Calculated properties

When Ti4Si3Ge [Cmmm] is calculated with vdW-DF3-opt1, the atomic volume is 15 A^3/atom.
We ran HSE12 on L10 AuCu [P4/mmm, no. 123] (-2.4% strain applied along the [001] axis) (remark: doubtful) and found that its average Fermi velocity is 12.92 10⁵ m/s.
We ran DFT (PBEsol) on rutile germanium(IV) oxide [P4$_2$/mnm, no. 136] (+1.6% strain applied along the [001] axis) and found that its atomic volume is 9 A^3/atom. When unstrained GeO2 (P42/mnm) is measured, the volume is 9.23 Å³/atom (diffraction).
We ran PBEsol+DMFT on Y2Rh2Cu [Immm] and found that its theoretical energy band gap is 0.0 eV.
When TaIr$_5$ [C2/m, no. 12] is calculated with DFT (PBEsol), the electronic density of states near the Fermi level (within about 0.2 eV) is 0.862 states/eV per atom, the G$_{VRH}$ is 208.7 GPa, the Young's modulus (Voigt–Reuss–Hill average) is 524.2 GPa, the ν$_H$ is 0.256, the aggregate compressional wave velocity V$_P$ is 5.405 km/s and the polycrystalline shear wave velocity is 3.095 km/s.
We ran mTASK on LiBaAlBi$_2$ [I$\bar{4}$m2, no. 119] and found that its m$_e$* is 0.25 m_e.
We ran r2SCAN meta-GGA on Cs$_2$CaI$_3$Cl [Immm, no. 71] (remark: without LO-TO splitting) and found that its top zone-centre optical mode is 258 cm^-1.
We ran r2SCAN meta-GGA on Al$_6$P$_5$As [C222, no. 21] (at p = 2 GPa) and found that its frequency of the lowest Γ-point optical mode (negative values denote imaginary frequencies) is 119.1 cm^-1, its orientation-averaged phonon thermal conductivity at 300 K is 52.41 W/m-K and its average lattice thermal conductivity of the isotopically pure crystal at 300 K is 52.41 W/m-K.
When Cu$_3$NbSe$_3$Te [R3m, no. 160] is calculated with DFT (PBEsol), the orientationally averaged effective hole mass (harmonic average) is 0.482 m_e, the G$_{VRH}$ is 25.57 GPa, the Young's modulus (Voigt–Reuss–Hill average) is 63.29 GPa, the elastic modulus C$_{11}$ is 69.71 GPa and the elastic modulus C$_{12}$ is 20.46 GPa.
When Mo$_3$S$_3$Se$_2$Te [Cm, no. 8] is calculated with GW (G0W0 from r2SCAN), the theoretical energy band gap is 1.2 eV.
We ran mBEEF on WNi$_3$Zn$_2$ [P4/mmm, no. 123] and found that its atomic volume is 12 A^3/atom.
When RbInSe [Cmcm] (+2% uniaxial strain along [010], other dimensions held) is calculated with r2SCAN meta-GGA (remark: doubtful: the gap is so narrow that the bands may be crossed or inverted), the theoretical energy band gap is 0.1 eV.
When Ca$_2$LaAlO [P4/mmm, no. 123] is calculated with HSE06 hybrid DFT, the theoretical energy band gap is 0.0 eV.
When ordered TiSSe$_{0.5}$Te$_{0.5}$ [P3m1, no. 156] is calculated with optB88-vdW, the electronic density of states near the Fermi level (within about 0.2 eV) is 0.332 states/eV per atom.
We ran r2SCAN meta-GGA on ordered Pt$_2$Pd$_2$Mg$_{0.5}$Cd$_{0.5}$ [C2/m, no. 12] and found that its average distance from Mg to its 12 nearest neighbors is 2.803 Å and its average distance from Cd to its 12 nearest neighbors is 2.805 Å.
We ran HSE06 hybrid DFT on ordered Al$_{0.5}$Ga$_{0.5}$VO$_4$ [C2/m, no. 12] (remark: doubtful: it includes the strain energy of another functional's geometry) and found that its ΔE$_{mix}$ vs. Cmcm GaVO$_4$ and Cmcm AlVO$_4$ is -0.559 meV atom⁻¹.
When Sn2SiS2Se4 [P3m1] is calculated with r2SCAN+D3(BJ), the atomic volume is 24 A^3/atom.
We ran r2SCAN+D3(BJ)-ATM on scandium orthoniobate [C2/m, no. 12] (+1.6% biaxial strain parallel to (001)) and found that its atomic volume is 14 A^3/atom.
We ran SG4 on CsYBiH [P3m1, no. 156] and found that its frequency of the lowest Γ-point optical mode (negative values denote imaginary frequencies) is 44.35 cm^-1.
We ran DFT (PBEsol) on NbMoNiAl [F$\bar{4}$3m, no. 216] and found that its atomic volume is 14 A^3/atom.
We ran HISS on VGe [P2$_1$3, no. 198] (at the lattice parameters of RuGe) and found that its frequency of the lowest Γ-point optical mode (negative values denote imaginary frequencies) is 116.5 cm^-1.
When ZrFe$_5$ [F$\bar{4}$3m, no. 216] is calculated with HSE06 hybrid DFT, the atomic volume is 14 A^3/atom.
When K6O2S [P-31m] is calculated with SevenNet-l3i5 (machine-learned potential), the elastic modulus C$_{44}$ is 9.89 GPa, the ν$_H$ is 0.326, the aggregate compressional wave velocity V$_P$ is 4.468 km/s, the polycrystalline shear wave velocity is 2.268 km/s and the Debye temperature from elastic constants is 242.8 K.
We ran rMS-RPBEl on KAgC$_2$ [P4/mmm, no. 123] (-1.5% biaxial strain parallel to (110)) and found that its atomic volume is 26 A^3/atom.
When TaTiNbAu [P4mm, no. 99] is calculated with AM05, the electronic density of states near the Fermi level (within about 0.2 eV) is 0.931 states/eV per atom and the average Fermi velocity is 3.482 10⁵ m/s.
When Ru$_3$CuAl$_2$ [P3m1, no. 156] (at the lattice parameters of Ag$_3$CuAl$_2$) is calculated with HSE12s+SOC, the theoretical energy band gap is 0.0 eV.
We ran SCAN0 on Sc3AlN4 [Cmmm] and found that its theoretical energy band gap is 2.3 eV.
We ran r2SCAN+D3(BJ) on RhCuTe4 [P2/m] (+0.8% uniaxial strain along [100]) and found that its electronic density of states near the Fermi level (within about 0.2 eV) is 0.335 states/eV per atom.
When NiPt$_3$Co$_4$ [C222, no. 21] is calculated with optPBE-vdW, the electronic density of states near the Fermi level (within about 0.2 eV) is 1.195 states/eV per atom, the degree of spin polarisation around E$_F$ is -68.48 % and the largest local magnetic moment (spin contribution) is 1.830 μB.
We ran r2SCAN meta-GGA on lanthanum indium oxide [P2$_1$/m, no. 11] and found that its atomic volume is 16 A^3/atom. When LaInO3 (Pnma) is measured, the volume is 13.97 Å³/atom (295 K, diffraction).
When NbZrAg [I4mm] is calculated with DFT-LDA, the formation enthalpy is 0.0 eV/atom.
When ordered HfSn$_{0.5}$Si$_{0.5}$O$_4$ [Cmm2, no. 35] is calculated with PET-OMat-S (machine-learned potential) (remark: without LO-TO splitting), the top zone-centre optical mode is 787 cm^-1.